Computed values

compound  space group  method  result  measured
Lu$_{2}$SiO$_{5}$  #14  Boltzmann equation in r2SCAN  share of the lattice thermal conductivity that is tunnelling between modes at 300 K by the Boltzmann equation in r2SCAN 10.93 %; ratio of the best direction's lattice thermal conductivity to the worst's at 300 K by the Boltzmann equation in r2SCAN 1.63; lattice thermal conductivity in its worst direction at 300 K by the Boltzmann equation in r2SCAN 2.67 W/(m K); mean width of the phonons, as a share of their frequency, at 300 K by the Boltzmann equation in r2SCAN 2.00 %; mean lattice thermal conductivity in r2SCAN at 300 K 3.6 W/(m K)  Lu2SiO5 (monoclinic, C2/c): thermal conductivity 4.9 W/(m K) (single crystal, 303 K, undoped)
CdBeS2  Pna21  Boltzmann equation in r2SCAN+rVV10  share of the lattice thermal conductivity that is tunnelling between modes at 300 K by the Boltzmann equation in r2SCAN 1.89 %; ratio of the best direction's lattice thermal conductivity to the worst's at 300 K by the Boltzmann equation in r2SCAN 1.16; lattice thermal conductivity in its worst direction at 300 K by the Boltzmann equation in r2SCAN 7.41 W/(m K); mean width of the phonons, as a share of their frequency, at 300 K by the Boltzmann equation in r2SCAN 1.12 %; mean lattice thermal conductivity at 300 K by the Boltzmann equation in r2SCAN 7.85 W/(m K)  -
B1 GaN  -  Boltzmann equation in r2SCAN  share of the lattice thermal conductivity that is tunnelling between modes at 300 K by the Boltzmann equation in r2SCAN 5.35 %; ratio of the best direction's lattice thermal conductivity to the worst's at 300 K by the Boltzmann equation in r2SCAN 1.00; lattice thermal conductivity in its worst direction at 300 K by the Boltzmann equation in r2SCAN 10.82 W/(m K); mean width of the phonons, as a share of their frequency, at 300 K by the Boltzmann equation in r2SCAN 5.94 %; mean lattice thermal conductivity at 300 K by the Boltzmann equation in r2SCAN 10.82 W/(m K); mean lattice thermal conductivity in r2SCAN at 300 K in grains of 20 nm 5.48 W/(m K)  GaN (P63mc): thermal conductivity 195 W/(m K) (300 K, handbook value)
Mg2MnF6  P-31m  Boltzmann equation in r2SCAN  share of the lattice thermal conductivity that is tunnelling between modes at 300 K by the Boltzmann equation in r2SCAN 5.19 %; mean width of the phonons, as a share of their frequency, in r2SCAN at 300 K 1.7 %  -
GeSiTe3  P-31m  Boltzmann equation in r2SCAN+rVV10  share of the lattice thermal conductivity that is tunnelling between modes at 300 K by the Boltzmann equation in r2SCAN 5.00 %; mean width of the phonons, as a share of their frequency, in r2SCAN with dispersion forces at 300 K 1.9 %  -
AgCdAlTe$_{3}$  #8  Boltzmann equation in r2SCAN  share of the lattice thermal conductivity that is tunnelling between modes at 300 K by the Boltzmann equation in r2SCAN 3.17 %; ratio of the best direction's lattice thermal conductivity to the worst's at 300 K by the Boltzmann equation in r2SCAN 1.27; lattice thermal conductivity in its worst direction at 300 K by the Boltzmann equation in r2SCAN 1.78 W/(m K); mean width of the phonons, as a share of their frequency, at 300 K by the Boltzmann equation in r2SCAN 3.06 %; mean lattice thermal conductivity in r2SCAN at 300 K 1.98 W/(m K)  -
rhombohedral Al$_{4}$C$_{3}$  -  Boltzmann equation in r2SCAN+rVV10  share of the lattice thermal conductivity that is tunnelling between modes at 300 K by the Boltzmann equation in r2SCAN 1.16 %; ratio of the best direction's lattice thermal conductivity to the worst's at 300 K by the Boltzmann equation in r2SCAN 1.02; lattice thermal conductivity in its worst direction at 300 K by the Boltzmann equation in r2SCAN 28.82 W/(m K); mean width of the phonons, as a share of their frequency, at 300 K by the Boltzmann equation in r2SCAN 1.17 %; mean lattice thermal conductivity at 300 K by the Boltzmann equation in r2SCAN 29.28 W/(m K); mean lattice thermal conductivity in r2SCAN with dispersion forces at 300 K in grains of 20 nm 9.84 W/(m K)  -
ZnGaAlO4  Imma  Boltzmann equation in r2SCAN  share of the lattice thermal conductivity that is tunnelling between modes at 300 K by the Boltzmann equation in r2SCAN 1.86 %; ratio of the best direction's lattice thermal conductivity to the worst's at 300 K by the Boltzmann equation in r2SCAN 1.06; lattice thermal conductivity in its worst direction at 300 K by the Boltzmann equation in r2SCAN 23.05 W/(m K); mean width of the phonons, as a share of their frequency, at 300 K by the Boltzmann equation in r2SCAN 1.22 %; mean lattice thermal conductivity at 300 K by the Boltzmann equation in r2SCAN 23.77 W/(m K)  -
SnSiTe$_{3}$  #162  Boltzmann equation in r2SCAN+rVV10  share of the lattice thermal conductivity that is tunnelling between modes at 300 K by the Boltzmann equation in r2SCAN 4.61 %; mean width of the phonons, as a share of their frequency, at 300 K by the Boltzmann equation in r2SCAN 1.59 %  -
Ag2ZnSiS4  Pc  Boltzmann equation in r2SCAN+rVV10  share of the lattice thermal conductivity that is tunnelling between modes at 300 K by the Boltzmann equation in r2SCAN 23.22 %; ratio of the best direction's lattice thermal conductivity to the worst's at 300 K by the Boltzmann equation in r2SCAN 1.10; lattice thermal conductivity in its worst direction at 300 K by the Boltzmann equation in r2SCAN 0.55 W/(m K); mean width of the phonons, as a share of their frequency, at 300 K by the Boltzmann equation in r2SCAN 4.06 %; mean lattice thermal conductivity in r2SCAN with dispersion forces at 300 K 0.571 W/(m K)  -
GdScO3  Pnma  Boltzmann equation in r2SCAN  share of the lattice thermal conductivity that is tunnelling between modes at 300 K by the Boltzmann equation in r2SCAN 11.24 %; mean width of the phonons, as a share of their frequency, at 300 K by the Boltzmann equation in r2SCAN 2.89 %  -
RbLiTe  #129  Boltzmann equation in r2SCAN+rVV10  share of the lattice thermal conductivity that is tunnelling between modes at 300 K by the Boltzmann equation in r2SCAN 3.00 %; ratio of the best direction's lattice thermal conductivity to the worst's at 300 K by the Boltzmann equation in r2SCAN 2.25; lattice thermal conductivity in its worst direction at 300 K by the Boltzmann equation in r2SCAN 1.22 W/(m K); mean width of the phonons, as a share of their frequency, at 300 K by the Boltzmann equation in r2SCAN 2.60 %; mean lattice thermal conductivity at 300 K by the Boltzmann equation in r2SCAN 2.24 W/(m K)  -
CdIn4Sb4S  R3m  Boltzmann equation in r2SCAN+rVV10  share of the lattice thermal conductivity that is tunnelling between modes at 300 K by the Boltzmann equation in r2SCAN 2.02 %; mean width of the phonons, as a share of their frequency, at 300 K by the Boltzmann equation in r2SCAN 1.93 %  -
Sc$_{2}$O$_{2}$Se  #194  Boltzmann equation in r2SCAN  share of the lattice thermal conductivity that is tunnelling between modes at 300 K by the Boltzmann equation in r2SCAN 1.77 %; ratio of the best direction's lattice thermal conductivity to the worst's at 300 K by the Boltzmann equation in r2SCAN 1.06; lattice thermal conductivity in its worst direction at 300 K by the Boltzmann equation in r2SCAN 12.74 W/(m K); mean width of the phonons, as a share of their frequency, in r2SCAN at 300 K 1.3 %; mean lattice thermal conductivity at 300 K by the Boltzmann equation in r2SCAN 13.23 W/(m K)  -
Ag$_{2}$CdSiTe$_{4}$  #121  Boltzmann equation in r2SCAN+rVV10  share of the lattice thermal conductivity that is tunnelling between modes at 300 K by the Boltzmann equation in r2SCAN 13.43 %; ratio of the best direction's lattice thermal conductivity to the worst's at 300 K by the Boltzmann equation in r2SCAN 1.29; lattice thermal conductivity in its worst direction at 300 K by the Boltzmann equation in r2SCAN 0.63 W/(m K); mean width of the phonons, as a share of their frequency, at 300 K by the Boltzmann equation in r2SCAN 5.34 %; mean lattice thermal conductivity in r2SCAN with dispersion forces at 300 K 0.751 W/(m K)  -
SrMn$_{2}$As$_{2}$  #139  Boltzmann equation in r2SCAN  share of the lattice thermal conductivity that is tunnelling between modes at 300 K by the Boltzmann equation in r2SCAN 2.87 %; mean width of the phonons, as a share of their frequency, at 300 K by the Boltzmann equation in r2SCAN 1.70 %  -
Cu$_{2}$Al$_{2}$TeSe$_{3}$  #5  Boltzmann equation in r2SCAN+rVV10  share of the lattice thermal conductivity that is tunnelling between modes at 300 K by the Boltzmann equation in r2SCAN 1.38 %; ratio of the best direction's lattice thermal conductivity to the worst's at 300 K by the Boltzmann equation in r2SCAN 1.10; lattice thermal conductivity in its worst direction at 300 K by the Boltzmann equation in r2SCAN 6.01 W/(m K); mean width of the phonons, as a share of their frequency, in r2SCAN with dispersion forces at 300 K 1.5 %; mean lattice thermal conductivity at 300 K by the Boltzmann equation in r2SCAN 6.29 W/(m K)  -
ilmenite FeTiO$_{3}$  -  Boltzmann equation in r2SCAN  share of the lattice thermal conductivity that is tunnelling between modes at 300 K by the Boltzmann equation in r2SCAN 11.39 %; mean width of the phonons, as a share of their frequency, at 300 K by the Boltzmann equation in r2SCAN 3.24 %  -
orthorhombic CaSnO$_{3}$  -  Boltzmann equation in r2SCAN  share of the lattice thermal conductivity that is tunnelling between modes at 300 K by the Boltzmann equation in r2SCAN 7.86 %; ratio of the best direction's lattice thermal conductivity to the worst's at 300 K by the Boltzmann equation in r2SCAN 1.07; lattice thermal conductivity in r2SCAN at 300 K in the worst direction 6.58 W/(m K); mean width of the phonons, as a share of their frequency, at 300 K by the Boltzmann equation in r2SCAN 1.96 %; mean lattice thermal conductivity at 300 K by the Boltzmann equation in r2SCAN 6.86 W/(m K)  thermal conductivity 0.03 W/(cm K) (ceramic, 337.4 K, sample density 5.08 g/cm3, water absorption 0.57%, longitudinal heat flow)
AgScO$_{2}$  #194  Boltzmann equation in r2SCAN  share of the lattice thermal conductivity that is tunnelling between modes at 300 K by the Boltzmann equation in r2SCAN 0.77 %; ratio of the best direction's lattice thermal conductivity to the worst's at 300 K by the Boltzmann equation in r2SCAN 1.68; lattice thermal conductivity in its worst direction at 300 K by the Boltzmann equation in r2SCAN 20.81 W/(m K); mean width of the phonons, as a share of their frequency, at 300 K by the Boltzmann equation in r2SCAN 2.60 %; mean lattice thermal conductivity in r2SCAN at 300 K 25.5 W/(m K)  -
AgInTe$_{2}$  #122  Boltzmann equation in r2SCAN  share of the lattice thermal conductivity that is tunnelling between modes at 300 K by the Boltzmann equation in r2SCAN 4.57 %; ratio of the best direction's lattice thermal conductivity to the worst's at 300 K by the Boltzmann equation in r2SCAN 1.11; lattice thermal conductivity in its worst direction at 300 K by the Boltzmann equation in r2SCAN 1.80 W/(m K); mean width of the phonons, as a share of their frequency, at 300 K by the Boltzmann equation in r2SCAN 5.25 %; mean lattice thermal conductivity in r2SCAN at 300 K 1.87 W/(m K)  thermal conductivity 1.55 W/(m K) (chalcopyrite)
TlSbO$_{3}$  #148  Boltzmann equation in r2SCAN+rVV10  share of the lattice thermal conductivity that is tunnelling between modes at 300 K by the Boltzmann equation in r2SCAN 4.46 %; ratio of the best direction's lattice thermal conductivity to the worst's at 300 K by the Boltzmann equation in r2SCAN 6.21; lattice thermal conductivity in its worst direction at 300 K by the Boltzmann equation in r2SCAN 0.76 W/(m K); mean width of the phonons, as a share of their frequency, at 300 K by the Boltzmann equation in r2SCAN 1.50 %; mean lattice thermal conductivity in r2SCAN (with dispersion forces for layers and chains) at 300 K 3.41 W/(m K)  -
BaZnS$_{2}$  #62  Boltzmann equation in r2SCAN+rVV10  share of the lattice thermal conductivity that is tunnelling between modes at 300 K by the Boltzmann equation in r2SCAN 13.15 %; ratio of the best direction's lattice thermal conductivity to the worst's at 300 K by the Boltzmann equation in r2SCAN 1.97; lattice thermal conductivity in its worst direction at 300 K by the Boltzmann equation in r2SCAN 1.05 W/(m K); mean width of the phonons, as a share of their frequency, at 300 K by the Boltzmann equation in r2SCAN 4.22 %; mean lattice thermal conductivity at 300 K by the Boltzmann equation in r2SCAN 1.41 W/(m K)  -
ZrO2  P42/nmc  Boltzmann equation in r2SCAN  share of the lattice thermal conductivity that is tunnelling between modes at 300 K by the Boltzmann equation in r2SCAN 9.72 %; ratio of the best direction's lattice thermal conductivity to the worst's at 300 K by the Boltzmann equation in r2SCAN 1.40; lattice thermal conductivity in its worst direction at 300 K by the Boltzmann equation in r2SCAN 3.93 W/(m K); mean width of the phonons, as a share of their frequency, at 300 K by the Boltzmann equation in r2SCAN 5.54 %; mean lattice thermal conductivity in r2SCAN at 300 K 4.97 W/(m K)  thermal conductivity 2.5 W/(m K) (tetragonal, ceramic, 293 K, Y2O3-stabilised (Y-TZP))